{"formula": "InAlAsSb", "sg": "P3m1", "xc": "PBEsol", "heat of formation [eV atom⁻¹]": -0.17}
{"formula": "Pd6GeSi2", "sg": "P-6", "xc": "r2SCAN", "atomic volume [Å³ per atom]": 14.5}
{"formula": "Fe2PtPdNi8", "sg": "P2/m", "xc": "PET-OMat-S (machine-learned potential)", "atomic volume [Å³ per atom]": 11.8}
{"formula": "ordered In0.5Al1.5O3", "sg": "R3", "case": "(0001)-plane biaxial strain: +1.2%", "xc": "MACE-MPA-0 (machine-learned potential)", "strain energy per atom [meV per atom]": 4.102, "average in-plane normal stress (+ tensile, − compressive) [GPa]": 5.468}
{"formula": "γ-Si3N4", "sg": "Fd-3m", "xc": "PET-OMAD-S+D3(BJ) (machine-learned potential)", "energy per atom referenced to the P63/m structure [meV per atom]": 20.00}
{"formula": "Sb2GaPAs2", "sg": "Imm2", "xc": "PET-OMat-S (machine-learned potential)", "lowest optical-branch frequency at the BZ center (negative for an imaginary mode) [cm⁻¹]": -33.65}
{"formula": "Pb6SiO8", "sg": "P6_3mc", "xc": "MACE-MPA-0 (machine-learned potential)", "heat of formation [eV atom⁻¹]": -1.62}
{"formula": "W2BSi", "sg": "P-6m2", "xc": "PBEsol", "single-crystal elastic constant C13 [GPa]": 199.7, "single-crystal elastic constant C33 [GPa]": 496.5, "single-crystal elastic constant C44 [GPa]": 204.8, "Poisson's ratio (Hill)": 0.352}
{"formula": "Li3Zr2Ir3B", "sg": "R3m", "case": "-2.25% uniaxial strain along [0001]", "xc": "PET-OMAD-S (machine-learned potential)", "atomic volume [Å³ per atom]": 13.6}
{"formula": "Cd3S2Te", "sg": "P3m1", "xc": "r2SCAN", "atomic volume [Å³ per atom]": 28.3}
{"formula": "MgCd4Zn3O8", "sg": "Pm", "case": "+2.4% uniaxial strain along [001]", "xc": "SevenNet-0 (machine-learned potential)", "atomic volume [Å³ per atom]": 14.6}
{"formula": "cubic pyrochlore Pb2Ta2O7", "xc": "r2SCAN", "electron band mass [m₀]": 0.96}
{"formula": "SiC", "sg": "P3m1", "xc": "GFN1-xTB (tight binding)", "remark": "doubtful: it relaxed to a cell whose proportions differ from the given one's by over 8%", "DOS within ~0.2 eV of E_F [states/eV per atom]": 0.204}
{"formula": "Zn6S5Se", "sg": "P-4m2", "case": "+3% uniaxial strain along [110]", "xc": "Stillinger-Weber (force field)", "atomic volume [Å³ per atom]": 20.5}
{"formula": "RbAlO2", "sg": "Fd-3m", "case": "(110)-plane biaxial strain: +3%", "xc": "r2SCAN", "electron band mass [m₀]": 0.40}
{"formula": "tetragonal CaTiO3 perovskite", "case": "(001)-plane biaxial strain: +2%", "experiment": "unstrained CaTiO3 (I4/mcm): volume = 11.76 Å³/atom (298 K, diffraction)", "xc": "PBE", "atomic volume [Å³ per atom]": 11.8}
{"formula": "CdZnMnO4", "sg": "P4_122", "xc": "r2SCAN", "magnetic moment [μB/atom]": 0.43}
{"formula": "FeAlO3", "sg": "R32", "case": "at p = 2 GPa", "xc": "PBEsol", "remark": "without LO-TO splitting", "top zone-centre optical mode [cm⁻¹]": 678}
{"formula": "ordered InSb0.75As0.25", "sg": "P3m1", "xc": "PBE", "mass density [g/cm³]": 5.371, "mean distance to the closest neighbouring atom [Å]": 2.798, "lattice parameter a [Å]": 4.605, "lattice constant c [Å]": 15.14, "⟨d⟩ from the In site to its 4 NNs [Å]": 2.828}
{"formula": "Sn3GeS4Se4", "sg": "P-3m1", "xc": "vdW-DF", "remark": "doubtful: the gap is so narrow that the bands may be inverted", "electron band mass [m₀]": 0.14}
{"formula": "ordered GaAs0.2Sb0.8", "sg": "I-4m2", "case": "(110)-plane biaxial strain: +1%", "xc": "PBE", "lattice parameter a [Å]": 4.343, "lattice constant c [Å]": 30.80, "mass density [g/cm³]": 5.206, "mean distance to the closest neighbouring atom [Å]": 2.651, "distance from gallium to the closest atom in its first coordination shell [Å]": 2.573, "distance from gallium to the furthest atom in its first coordination sphere [Å]": 2.687}
{"formula": "Ca2NbSnO6", "sg": "Pmm2", "case": "lattice fixed to that of Ca2TiSnO6", "xc": "PBEsol", "mean distance to the closest neighbouring atom [Å]": 2.054, "⟨d⟩ from the Nb site to its 5 NNs [Å]": 1.956}
{"formula": "GaSiGe2", "sg": "P1", "case": "P1 ordering, 62% unlike pairs", "xc": "MACE-MPA-0 (machine-learned potential)", "heat of formation [eV atom⁻¹]": 0.21}
{"formula": "GeBiSb3Te7", "sg": "P3m1", "case": "(0001)-plane biaxial strain: +2%", "xc": "GLLB-SC", "calculated smallest valence-to-conduction band gap at the same k-point [eV]": 0.331}